{"formula": "ordered In0.75Al0.25Sb0.25As0.75", "sg": "#8", "xc": "PBE0", "calculated minimum direct band gap [eV]": 1.066}
{"formula": "TiS2", "sg": "#186", "xc": "HSE06+D3(BJ)", "calculated minimum direct band gap [eV]": 1.052}
{"formula": "K5H4Br", "sg": "#71", "xc": "r²SCANh", "calculated minimum direct band gap [eV]": 4.685}
{"formula": "ordered Mg0.25Cd0.75S0.5Te0.5", "sg": "#156", "xc": "r2SCAN", "calculated minimum direct band gap [eV]": 0.588}
{"formula": "B2NP", "sg": "I-42d", "case": "-1% uniaxial strain along [100]", "xc": "HSE06", "calculated minimum direct band gap [eV]": 3.344}
{"formula": "MgZnC4N4S4", "sg": "I-4", "xc": "evGW@r²SCAN", "calculated minimum direct band gap [eV]": 7.787}
{"formula": "BaMg2O3", "sg": "Immm", "case": "at 8 GPa", "xc": "HSE06", "calculated minimum direct band gap [eV]": 5.154}
{"formula": "ZrSn3S8", "sg": "#166", "xc": "r²SCAN+D3(BJ)", "calculated minimum direct band gap [eV]": 0.815}
{"formula": "MgS", "sg": "P63mc", "case": "started as P63mc", "xc": "HSE06", "calculated minimum direct band gap [eV]": 4.558}
{"formula": "ordered Ge0.25Si0.75", "sg": "#115", "case": "at 1 GPa", "xc": "LDA", "calculated minimum direct band gap [eV]": 0.483}
{"formula": "HfSi2C3", "sg": "Imm2", "xc": "r2SCAN", "calculated minimum direct band gap [eV]": 0.742}
{"formula": "Sn2TiS3Se3", "sg": "P3m1", "case": "at 2 GPa", "xc": "N12-SX", "calculated minimum direct band gap [eV]": 1.070}
{"formula": "ordered Ba0.5Sr0.25Ca0.25Se", "sg": "#10", "xc": "PBEsol", "calculated minimum direct band gap [eV]": 1.793}
{"formula": "C2Br4S2", "sg": "#14", "case": "at the lattice parameters of C2Cl4S2", "xc": "r²SCAN+D3(BJ)", "calculated minimum direct band gap [eV]": 2.676}
{"formula": "Li3Nb2BiO9", "sg": "#164", "xc": "LAK", "calculated minimum direct band gap [eV]": 2.544}
{"formula": "ordered CaS0.8Se0.2", "sg": "#139", "xc": "r2SCAN", "calculated minimum direct band gap [eV]": 2.743}
{"formula": "Rb2NaAsBr2Cl4", "sg": "I4/mmm", "case": "on the lattice of Cs2NaAsBr2Cl4", "xc": "DD-r²SCANH", "calculated minimum direct band gap [eV]": 5.114}
{"formula": "ScGe2SbTe5", "sg": "Cm", "xc": "HSE06", "remark": "doubtful", "calculated minimum direct band gap [eV]": 0.796}
{"formula": "InAl3Sb4", "sg": "P3m1", "xc": "TASK", "calculated minimum direct band gap [eV]": 1.628}
{"formula": "ZnIn2SnO6", "sg": "#146", "case": "uniaxial [0001] strain of +2.4%", "xc": "PBEsol+D3(BJ)", "calculated minimum direct band gap [eV]": 1.241}
{"formula": "CaAg2Se2", "sg": "#164", "xc": "r2SCAN", "calculated minimum direct band gap [eV]": 1.047}
{"formula": "weberite-type La3TaO7", "sg": "Cmcm", "case": "+1% uniaxial strain along [100], other dimensions held", "xc": "evGW0@r²SCAN", "calculated minimum direct band gap [eV]": 5.757, "lab value": "unstrained La3TaO7 (orthorhombic weberite, Cmcm): band gap 4.6 eV"}
{"formula": "NOClF4", "sg": "#108", "xc": "HSE06+D3", "calculated minimum direct band gap [eV]": 3.650}
{"formula": "chalcopyrite ZnSiN2", "case": "(001) biaxial strain, ε = +2.4%", "xc": "DD-RSH-CAM", "calculated minimum direct band gap [eV]": 5.353}
{"formula": "stannite Cu2ZnSiTe4", "case": "at 3 GPa", "xc": "DD-RSH-CAM", "calculated minimum direct band gap [eV]": 1.413, "lab value": "Cu2ZnSiTe4 (stannite, I-42m) at ambient pressure: band gap 1.47 eV (300 K, direct)"}
{"formula": "LaFBr2", "sg": "#194", "case": "uniaxial [11-20] strain of -0.75%", "xc": "HSE06+D3", "calculated minimum direct band gap [eV]": 5.107, "energy difference ΔE with respect to the unstrained lattice [meV atom⁻¹]": 0.406, "uniaxial normal stress (compression negative) [GPa]": -0.559}
{"formula": "Al2O3", "sg": "P63/mmc", "case": "at 4 GPa", "xc": "HLE16", "calculated minimum direct band gap [eV]": 5.832, "lab value": "Al2O3 (R-3c) at ambient pressure: band gap 9.0 eV"}
{"formula": "Sr2CaO3", "sg": "#164", "case": "(0001) biaxial strain, ε = -0.5%", "xc": "rSCAN", "calculated minimum direct band gap [eV]": 3.974}
{"formula": "GaAl2P3", "sg": "#119", "case": "uniaxially strained by +2.4% along [001], zero transverse strain", "xc": "SOGGA11-X", "remark": "doubtful: the pseudopotential, basis or grid may have caused an error", "calculated minimum direct band gap [eV]": 4.492}
{"formula": "Ca4GeTe5", "sg": "#79", "xc": "PBEsol", "calculated minimum direct band gap [eV]": 1.904}
{"formula": "ordered Hf0.5Ti0.5GeO4", "sg": "#82", "xc": "vdW-DF3-opt1", "calculated minimum direct band gap [eV]": 2.675}
{"formula": "wurtzite InP", "sg": "#186", "case": "(11-20) biaxial strain, ε = -1.6%", "xc": "LMBJ", "calculated minimum direct band gap [eV]": 1.665, "lab value": "InP (P63mc): band gap 1.42 eV (nanostructure, 300 K, photoluminescence)"}